| formula | space group | system | theory | remark | volume [Å³/atom] | measured |
|---|---|---|---|---|---|---|
| BiBr6InRb2 | Fm-3m, #225 | - | WC | - | 39.4 | - |
| Mo3Rh | Pm-3n | - | r2SCAN meta-GGA | - | 15.3 | - |
| Si | Ia-3, #206 | under uniaxial strain of +2.4% in the [001] direction | r2SCAN meta-GGA | - | 18.7 | unstrained Si (Ia-3): volume 18.26 Å³/atom (diffraction) |
| KNbO3 | Pm-3m | at 16 GPa | LAK | - | 12.4 | KNbO3 (P4mm) at ambient pressure: volume 12.98 Å³/atom (diffraction) |
| monoclinic HfO2 | P21/c | -0.75% biaxial strain in the (001) plane | GGA-PBEsol | - | 11.2 | unstrained HfO2 (P21/c): volume 11.53 Å³/atom (diffraction) |
| C20H20AsF6O4S12 | P-1, #2 | P = 1 GPa | HSE06+D3(BJ) | - | 11.1 | C20H20AsF6O4S12 (P-1) at ambient pressure: volume 12.47 Å³/atom (293 K, diffraction) |
| 4H-SnS2 | P63mc | at 4 GPa | MACE-MPA-0+D3(BJ) (machine-learned potential) | - | 20.6 | - |
| CoPtRuTa | Pmmm, #47 | - | GGA-PBEsol | - | 13.7 | - |
| HgO2Zn | R-3m, #166 | (10-10) plane strained biaxially by -2.4% | SevenNet-0 (machine-learned potential) | doubtful: a label or description may not fit the structure that was computed | 13.7 | - |
| Al | R-3m, #166 | - | HSE06 hybrid DFT | - | 16.4 | Al (Fm-3m): volume 16.41 Å³/atom (diffraction) |
| C7Si4Ti3 | R3m, #160 | (0001) plane strained biaxially by +1.6% | GGA-PBEsol | - | 11.7 | - |
| Au4AgSn | Cmmm | - | PET-MAD-S 1.6 (machine-learned potential) | - | 18.8 | - |
| Ta8Nb3 | C2/m | at 1.5 GPa | CHGNet 0.3.0 (machine-learned potential) | - | 18.3 | - |
| AlAs2In | P3m1, #156 | (11-20) plane strained biaxially by -1% | HSE06 hybrid DFT | - | 25.2 | - |
| PSc3Te2 | C2/c, #15 | - | GGA-PBEsol | - | 22.3 | - |
| Ba2TlO3F | P4/nmm | - | SevenNet-l3i5 (machine-learned potential) | - | 19.2 | - |